Simulation summary

- tetragonal zirconia: SevenNet-l3i5 (machine-learned potential) (remark: without LO-TO splitting) highest zone-center phonon frequency 637 cm⁻¹ [expt.: highest zone-centre phonon 648 cm⁻¹ (tetragonal, powder, Raman spectroscopy)]
- ZnO (zinc oxide), -2.4% biaxial strain in the (0001) plane, other dimensions held: SevenNet-l3i5+D3(BJ) (machine-learned potential) (remark: without LO-TO splitting) highest zone-center phonon frequency 568 cm⁻¹ [expt.: unstrained ZnO (P63mc): highest zone-centre phonon 551.7 cm⁻¹ (single crystal, 10 K, inelastic neutron scattering)]
- ordered Si0.5Ge0.5 (space group I-4m2), -2.4% biaxial strain in the (001) plane, other dimensions held: Tersoff (force field) (remark: without LO-TO splitting) highest zone-center phonon frequency 542 cm⁻¹ [expt.: Si0.5Ge0.5 (diamond-type random alloy, Fd-3m): highest zone-centre phonon 490 cm⁻¹ (film, 300 K, Raman scattering)]
- 2H-tungsten diselenide, +3% uniaxial strain along [11-20], other dimensions held: GFN1-xTB (tight binding) (remark: without LO-TO splitting) highest zone-center phonon frequency 305 cm⁻¹ [expt.: unstrained WSe2 (P63/mmc): highest zone-centre phonon 310 cm⁻¹ (resonant Raman scattering)]
- ordered GeS0.5Se0.5, 2D form, +2.4% biaxial strain in its plane: PET-MAD-S 1.6 (machine-learned potential) (remark: doubtful: it relaxed to a cell whose proportions differ from the given one's by over 8%; without LO-TO splitting) highest zone-center phonon frequency 324 cm⁻¹
- FePtNi6 (space group Fm-3m): EAM (force field) (remark: without LO-TO splitting) highest zone-center phonon frequency 313 cm⁻¹
- BaCd2P2 (space group P-3m1), +1.6% biaxial strain in the (0001) plane, other dimensions held: GGA-PBE (remark: without LO-TO splitting) highest zone-center phonon frequency 237 cm⁻¹ [expt.: unstrained BaCd2P2 (P-3m1): highest zone-centre phonon 262 cm⁻¹ (powder, Raman)]
- cesium bismuth bromide perovskite: r²SCAN (remark: without LO-TO splitting) highest zone-center phonon frequency 190 cm⁻¹ [expt.: highest zone-centre phonon 192 cm⁻¹ (trigonal (I), powder, 300 K, Raman)]
- PbCaHf2O6 (space group P4/mmm): MACE-MPA-0+D3(BJ) (machine-learned potential) (remark: without LO-TO splitting) highest zone-center phonon frequency 834 cm⁻¹
- fluorite-type platinum dialuminide: r²SCAN (remark: without LO-TO splitting) highest zone-center phonon frequency 302 cm⁻¹
- ordered In0.5Ga0.5S (space group P-6m2), on the lattice of InGaSe2: PBE+D3(BJ) (remark: without LO-TO splitting) highest zone-center phonon frequency 300 cm⁻¹
- ordered Ge0.2Si0.8C (space group R3m): PET-OMat-S (machine-learned potential) (remark: without LO-TO splitting) highest zone-center phonon frequency 901 cm⁻¹
- ordered Mg0.5Zn0.5O (space group P4/mmm), -4.5% uniaxial strain along [100], other dimensions held: GGA-PBEsol (remark: without LO-TO splitting) highest zone-center phonon frequency 506 cm⁻¹
- CdZnSeTe (space group R3m), +1% uniaxial strain along [1-100]: GGA-PBEsol (remark: without LO-TO splitting) highest zone-center phonon frequency 206 cm⁻¹
- SnGeSiO6 (space group P2): CHGNet 0.3.0 (machine-learned potential) (remark: without LO-TO splitting) highest zone-center phonon frequency 1000 cm⁻¹
- ordered Ge0.375Si0.625 (space group Pmm2), +3% biaxial strain in the (001) plane, other dimensions held: PET-OMat-S (machine-learned potential) (remark: without LO-TO splitting) highest zone-center phonon frequency 451 cm⁻¹